Relaxed structures from a DFT study of Zn on Si's site in Si3N4 (P63/m); neutral

They can include metastable forms, forms that only their symmetry keeps from distorting, and reference structures, such as a clean host or a free molecule. Many lattices were held, and may come from another functional.

A supercell with the defect (48 N, 35 Si and 1 Zn atoms, net moment 2 μB), relaxed in r2SCAN:
84
Lattice="3.8027 -6.5864 5.8111 -7.6053 0 5.8111 -3.8027 -6.5864 -5.8111" pbc="T T T"
N -2.801 -8.753 -2.174
N -6.259 -6.42 -2.152
N -2.403 -4.596 -2.175
N -1.106 -11.05 -0.883
Si -3.598 -9.282 -0.724
N -5.182 -8.567 -0.719
N -9.009 -6.811 -0.738
N -1.443 -6.768 -0.729
Si -6.201 -5.445 -0.728
Si -1.586 -5.04 -0.723
N -4.796 -4.435 -0.692
N -1.388 -1.965 -0.739
Zn -0.261 -10.528 0.727
N -7.604 -8.776 0.739
N -2.799 -8.756 0.729
N 0.018 -8.605 0.733
Si -6.012 -8.107 0.732
Si -8.987 -7.738 0.729
Si -1.448 -7.681 0.732
N -6.195 -6.381 0.736
N -2.407 -4.593 0.735
Si -4 -3.916 0.737
N -3.805 -2.2 0.707
Si -2.216 -1.511 0.722
Si -2.448 -12.043 2.204
Si -5.413 -11.665 2.168
N -3.83 -10.991 2.171
Si -3.599 -9.282 2.181
N -5.186 -8.561 2.189
N -9.001 -6.811 2.199
N -1.452 -6.769 2.191
Si -6.199 -5.437 2.185
Si 1.399 -5.405 2.183
Si -9.156 -5.086 2.204
Si -1.582 -5.042 2.189
N -7.573 -4.393 2.217
N -4.804 -4.42 2.182
N 0.009 -4.377 2.18
Si -7.388 -2.678 2.183
Si 0.205 -2.66 2.179
N -1.384 -1.969 2.178
N -1.101 -11.065 2.335
N -6.221 -11.205 3.624
Si -7.819 -10.523 3.627
Si -0.217 -10.54 3.64
N -2.798 -8.757 3.629
N -0.017 -8.801 3.57
Si -6.009 -8.1 3.643
Si 1.576 -8.111 3.614
Si -1.397 -7.745 3.623
N -6.185 -6.377 3.642
N 1.339 -6.408 3.595
N -2.425 -4.608 3.635
Si -4.006 -3.912 3.626
N -6.591 -2.169 3.631
N -3.807 -2.207 3.616
Si -2.219 -1.533 3.64
Si -5.181 -1.164 3.621
N -7.606 -8.782 3.709
Si -9.003 -7.749 3.652
N -3.773 -10.98 5.048
Si -5.357 -11.676 5.057
Si -3.586 -9.266 5.08
N -5.166 -8.548 5.091
N -1.423 -6.805 5.078
Si 1.354 -5.452 5.057
Si -6.206 -5.402 5.079
Si -1.605 -5.078 5.084
N -7.597 -4.377 5.089
N -4.817 -4.382 5.068
N -0.026 -4.404 5.088
Si -7.401 -2.656 5.083
N -6.052 -11.215 6.536
N -2.784 -8.776 6.536
Si -5.953 -8.028 6.537
Si -1.383 -7.749 6.53
N 1.384 -6.385 6.534
N -6.122 -6.32 6.531
N -2.443 -4.63 6.528
Si -4.012 -3.905 6.523
N -6.597 -2.155 6.537
N -5.167 -8.549 7.983
N -1.421 -6.803 7.98
N -4.811 -4.384 7.966

A supercell with the defect (120 N, 89 Si and 1 Zn atoms, net moment 2 μB), relaxed in r2SCAN:
210
Lattice="0 -13.1728 0 -11.408 -6.5864 0 0 0 -14.5277" pbc="T T T"
N -9.861 -17.797 -13.801
N -6.584 -15.362 -13.801
N -3.805 -15.368 -13.801
N -11.384 -15.189 -13.801
Si -9.752 -14.612 -13.801
Si -5.185 -14.331 -13.801
N -2.421 -12.964 -13.801
N -9.924 -12.9 -13.801
N -6.258 -11.219 -13.801
Si -7.823 -10.484 -13.801
Zn -0.262 -10.53 -13.8
N -7.603 -8.773 -13.801
N -2.794 -8.755 -13.801
N -10.395 -8.743 -13.801
Si -6.011 -8.106 -13.801
Si -8.983 -7.733 -13.801
Si -1.444 -7.68 -13.801
N -6.193 -6.378 -13.801
N -2.417 -4.598 -13.801
Si -4.006 -3.908 -13.801
Si -2.216 -1.507 -13.801
N -8.964 -15.122 -12.35
N -3.839 -10.985 -12.352
Si -9.165 -18.254 -12.33
Si -7.386 -15.851 -12.342
N -5.228 -13.386 -12.348
Si -10.015 -11.983 -12.341
Si -2.457 -12.034 -12.32
Si -5.418 -11.661 -12.349
N -11.406 -10.961 -12.346
N -8.625 -10.961 -12.336
Si -3.595 -9.279 -12.347
Si -11.202 -9.241 -12.346
N -5.178 -8.557 -12.348
N -9 -6.806 -12.332
N -1.444 -6.767 -12.337
Si -6.205 -5.437 -12.343
Si -1.59 -5.04 -12.342
N -7.576 -4.391 -12.308
N -4.804 -4.423 -12.35
N -1.383 -1.962 -12.344
N -1.114 -11.043 -12.188
N -0.004 -8.783 -10.953
N -10.016 -17.783 -10.886
N -6.588 -15.346 -10.89
Si -9.815 -14.683 -10.903
Si -5.184 -14.329 -10.891
N -9.998 -12.958 -10.901
N -2.466 -13 -10.867
N -6.24 -11.212 -10.889
Si -7.812 -10.491 -10.884
Si -0.217 -10.53 -10.882
N -10.393 -8.758 -10.889
N -7.599 -8.779 -10.879
N -2.797 -8.756 -10.894
Si -6.007 -8.108 -10.893
Si -8.985 -7.748 -10.883
Si -1.398 -7.742 -10.9
N -6.184 -6.384 -10.892
N -2.423 -4.605 -10.887
Si -4.014 -3.92 -10.89
N -3.815 -2.21 -10.895
Si -2.227 -1.53 -10.886
Si -9.195 -18.243 -9.437
Si -7.397 -15.848 -9.442
N -8.985 -15.141 -9.449
N -5.221 -13.381 -9.439
Si -10.024 -12.016 -9.441
Si -2.419 -12.023 -9.439
Si -5.392 -11.657 -9.441
N -11.407 -10.979 -9.44
N -8.625 -10.996 -9.437
N -3.801 -10.979 -9.44
N -1.01 -11.006 -9.409
Si -11.202 -9.261 -9.44
Si -3.594 -9.264 -9.44
N -5.178 -8.562 -9.439
N -9.011 -6.794 -9.435
N -1.405 -6.797 -9.445
Si -6.221 -5.436 -9.439
Si -1.588 -5.07 -9.439
N -7.601 -4.394 -9.436
N -4.819 -4.419 -9.439
N -1.38 -1.978 -9.438
N -10.022 -17.787 -7.983
N -11.405 -15.371 -8.001
N -6.591 -15.349 -7.989
Si -9.815 -14.692 -7.992
Si -5.187 -14.33 -7.989
N -9.997 -12.969 -7.99
N -2.395 -12.971 -7.983
N -6.228 -11.205 -7.988
Si -7.813 -10.502 -7.987
Si -0.202 -10.506 -7.98
N -10.392 -8.763 -7.988
N -7.606 -8.786 -7.985
N -2.785 -8.761 -7.989
Si -6.014 -8.111 -7.988
Si -8.987 -7.746 -7.987
Si -1.382 -7.746 -7.991
N -6.194 -6.386 -7.988
N -2.427 -4.624 -7.988
Si -4.01 -3.916 -7.989
N -3.805 -2.199 -7.989
Si -2.214 -1.52 -7.988
Si -9.188 -18.244 -6.537
Si -7.396 -15.851 -6.537
N -8.981 -15.144 -6.537
N -5.215 -13.382 -6.537
Si -10.025 -12.019 -6.537
Si -2.417 -12.019 -6.537
Si -5.391 -11.656 -6.537
N -8.622 -11.002 -6.537
N -3.8 -10.979 -6.537
N -1.014 -10.998 -6.537
Si -11.201 -9.263 -6.537
Si -3.592 -9.263 -6.537
N -5.177 -8.56 -6.537
N -9.012 -6.796 -6.537
N -1.403 -6.798 -6.537
Si -6.219 -5.436 -6.537
Si -1.589 -5.073 -6.537
N -7.598 -4.395 -6.538
N -4.818 -4.416 -6.537
N 0.001 -4.394 -6.537
N -1.378 -1.977 -6.537
N -10.022 -17.787 -5.091
N -11.405 -15.371 -5.073
N -6.591 -15.35 -5.085
Si -9.815 -14.692 -5.082
Si -5.187 -14.33 -5.085
N -9.997 -12.968 -5.084
N -2.395 -12.971 -5.09
N -6.228 -11.205 -5.086
Si -7.813 -10.502 -5.087
Si -0.202 -10.506 -5.093
N -10.392 -8.763 -5.086
N -7.605 -8.786 -5.088
N -2.785 -8.761 -5.085
Si -6.014 -8.111 -5.086
Si -8.987 -7.746 -5.087
Si -1.382 -7.746 -5.083
N -6.194 -6.386 -5.086
N -2.427 -4.625 -5.086
Si -4.01 -3.916 -5.085
N -3.805 -2.199 -5.084
Si -2.214 -1.52 -5.086
N -1.009 -11.006 -3.664
Si -9.195 -18.243 -3.637
Si -7.397 -15.848 -3.632
N -8.985 -15.141 -3.625
N -5.221 -13.381 -3.635
Si -10.024 -12.016 -3.633
Si -2.419 -12.023 -3.635
Si -5.392 -11.657 -3.633
N -11.407 -10.979 -3.634
N -8.625 -10.996 -3.636
N -3.801 -10.979 -3.634
Si -11.202 -9.261 -3.634
Si -3.594 -9.265 -3.634
N -5.178 -8.562 -3.635
N -9.011 -6.795 -3.639
N -1.405 -6.797 -3.629
Si -6.22 -5.436 -3.635
Si -1.588 -5.07 -3.635
N -7.601 -4.394 -3.638
N -4.818 -4.419 -3.635
N -1.38 -1.978 -3.636
N -10.016 -17.783 -2.188
N -6.587 -15.346 -2.184
Si -9.815 -14.683 -2.171
Si -5.184 -14.329 -2.183
N -9.998 -12.958 -2.173
N -2.465 -13 -2.207
N -6.24 -11.212 -2.184
Si -7.812 -10.491 -2.19
Si -0.217 -10.53 -2.191
N -10.393 -8.758 -2.185
N -7.599 -8.779 -2.195
N -2.797 -8.757 -2.18
Si -6.007 -8.108 -2.181
Si -8.985 -7.748 -2.191
Si -1.397 -7.742 -2.174
N -6.183 -6.384 -2.183
N -2.423 -4.605 -2.187
Si -4.013 -3.919 -2.184
N -3.815 -2.21 -2.179
Si -2.227 -1.53 -2.188
N -0.004 -8.783 -2.12
N -1.114 -11.043 -0.886
Si -2.456 -12.034 -0.754
N -7.576 -4.391 -0.766
Si -9.165 -18.254 -0.744
Si -7.386 -15.851 -0.732
N -8.964 -15.122 -0.724
N -5.228 -13.386 -0.726
Si -10.015 -11.983 -0.733
Si -5.418 -11.661 -0.725
N -11.406 -10.961 -0.728
N -8.625 -10.961 -0.737
N -3.838 -10.985 -0.722
Si -3.595 -9.28 -0.727
Si -11.202 -9.241 -0.728
N -5.178 -8.557 -0.726
N -9 -6.806 -0.742
N -1.444 -6.767 -0.737
Si -6.204 -5.437 -0.731
Si -1.59 -5.04 -0.732
N -4.804 -4.423 -0.725
N -1.383 -1.962 -0.73

A supercell with the defect (48 N, 35 Si and 1 Zn atoms, net moment 2 μB), relaxed in HSE06:
84
Lattice="3.7991 -6.5802 5.8041 -7.5982 0 5.8041 -3.7991 -6.5802 -5.8041" pbc="T T T"
N -2.8 -8.742 -2.17
N -2.396 -4.586 -2.166
N -6.264 -6.415 -2.144
N -1.099 -11.06 -0.888
Si -3.594 -9.279 -0.723
N -5.176 -8.561 -0.717
N -9.008 -6.803 -0.733
N -1.442 -6.757 -0.727
Si -6.192 -5.442 -0.723
Si -1.582 -5.029 -0.713
N -4.79 -4.434 -0.687
N -1.388 -1.966 -0.738
Zn -0.296 -10.505 0.728
N -7.596 -8.769 0.738
N -2.795 -8.748 0.729
N 0.02 -8.585 0.732
Si -6.004 -8.103 0.732
Si -8.975 -7.736 0.729
Si -1.459 -7.662 0.733
N -6.191 -6.38 0.737
N -2.405 -4.587 0.74
Si -3.997 -3.911 0.738
N -3.802 -2.2 0.708
Si -2.217 -1.51 0.722
Si -2.446 -12.035 2.202
Si -5.405 -11.648 2.159
N -3.825 -10.981 2.166
Si -3.594 -9.278 2.181
N -5.18 -8.556 2.188
N -8.998 -6.805 2.197
N -1.451 -6.759 2.19
Si -6.19 -5.435 2.182
Si 1.397 -5.397 2.185
Si -9.127 -5.089 2.235
Si -1.579 -5.033 2.191
N -7.564 -4.386 2.206
N -4.801 -4.416 2.181
N 0.009 -4.371 2.179
Si -7.377 -2.672 2.179
Si 0.204 -2.656 2.178
N -1.383 -1.966 2.177
N -1.092 -11.078 2.341
N -6.21 -11.187 3.615
Si -7.818 -10.516 3.627
Si -0.224 -10.533 3.636
N -0.019 -8.797 3.558
N -2.795 -8.746 3.625
Si -6.007 -8.098 3.639
Si 1.569 -8.11 3.61
Si -1.391 -7.738 3.62
N -6.181 -6.373 3.639
N 1.333 -6.409 3.587
N -2.424 -4.601 3.632
Si -4.003 -3.906 3.623
N -6.586 -2.164 3.627
N -3.806 -2.203 3.614
Si -2.218 -1.532 3.637
Si -5.177 -1.162 3.614
N -7.601 -8.774 3.713
Si -8.994 -7.746 3.653
Si -5.33 -11.671 5.02
N -3.767 -10.964 5.058
Si -3.577 -9.253 5.076
N -5.165 -8.549 5.089
N -1.421 -6.797 5.072
Si 1.355 -5.451 5.051
Si -6.202 -5.394 5.072
Si -1.602 -5.071 5.078
N -7.588 -4.371 5.085
N -4.814 -4.377 5.061
N -0.026 -4.402 5.081
Si -7.395 -2.653 5.078
N -6.045 -11.229 6.53
N -2.78 -8.761 6.53
Si -5.936 -8.008 6.53
Si -1.377 -7.738 6.523
N 1.37 -6.384 6.527
N -6.112 -6.309 6.524
N -2.443 -4.626 6.518
Si -4.009 -3.903 6.516
N -6.591 -2.15 6.53
N -5.167 -8.554 7.971
N -1.422 -6.793 7.972
N -4.806 -4.38 7.955

A supercell with the defect (48 N, 35 Si and 1 Zn atoms, net moment 2 μB), relaxed in PBEsol:
84
Lattice="3.8129 -6.6042 5.8211 -7.6259 0 5.8211 -3.8129 -6.6042 -5.8211" pbc="T T T"
N -2.797 -8.775 -2.177
N -6.277 -6.45 -2.158
N -2.417 -4.599 -2.181
N -1.126 -11.072 -0.874
Si -3.594 -9.307 -0.722
N -5.19 -8.601 -0.719
N -9.026 -6.816 -0.739
N -1.443 -6.777 -0.729
Si -6.227 -5.469 -0.731
Si -1.596 -5.046 -0.726
N -4.818 -4.451 -0.695
N -1.382 -1.978 -0.738
Zn -0.267 -10.548 0.731
N -7.625 -8.799 0.742
N -2.797 -8.774 0.732
N 0.018 -8.642 0.74
Si -6.023 -8.14 0.735
Si -9.004 -7.744 0.731
Si -1.425 -7.707 0.734
N -6.214 -6.409 0.737
N -2.42 -4.596 0.736
Si -4.022 -3.926 0.739
N -3.815 -2.206 0.707
Si -2.216 -1.529 0.724
Si -2.466 -12.086 2.209
Si -5.437 -11.687 2.177
N -3.844 -11.02 2.174
Si -3.594 -9.306 2.185
N -5.192 -8.594 2.193
N -9.02 -6.816 2.204
N -1.452 -6.777 2.194
Si -6.226 -5.461 2.191
Si 1.395 -5.433 2.188
Si -9.191 -5.081 2.194
Si -1.591 -5.048 2.192
N -7.592 -4.406 2.228
N -4.827 -4.437 2.185
N 0.009 -4.391 2.186
Si -7.396 -2.689 2.188
Si 0.22 -2.671 2.184
N -1.379 -1.986 2.183
N -1.122 -11.085 2.333
N -6.248 -11.23 3.636
Si -0.228 -10.568 3.646
Si -7.851 -10.549 3.636
N -2.794 -8.777 3.636
N -0.017 -8.825 3.592
Si 1.588 -8.147 3.621
Si -1.393 -7.754 3.63
N -6.205 -6.408 3.65
N 1.338 -6.437 3.606
N -2.439 -4.612 3.642
Si -4.03 -3.922 3.632
N -6.595 -2.173 3.639
N -3.817 -2.214 3.621
Si -2.22 -1.552 3.647
Si -5.186 -1.156 3.631
N -7.626 -8.807 3.705
Si -6.018 -8.135 3.652
Si -9.018 -7.756 3.657
N -3.781 -11.012 5.049
Si -5.381 -11.69 5.081
Si -3.585 -9.296 5.09
N -5.172 -8.58 5.101
N -1.422 -6.811 5.089
Si 1.345 -5.476 5.069
Si -6.232 -5.432 5.09
Si -1.616 -5.08 5.095
N -7.618 -4.39 5.101
N -4.843 -4.397 5.078
N -0.028 -4.414 5.101
Si -7.406 -2.666 5.093
N -6.083 -11.224 6.549
N -2.778 -8.801 6.549
Si -1.38 -7.762 6.543
N -6.142 -6.354 6.545
N 1.384 -6.413 6.547
N -2.46 -4.635 6.543
Si -4.038 -3.913 6.536
N -6.602 -2.16 6.549
Si -5.985 -8.078 6.551
N -5.17 -8.579 8
N -1.42 -6.811 7.995
N -4.838 -4.398 7.983
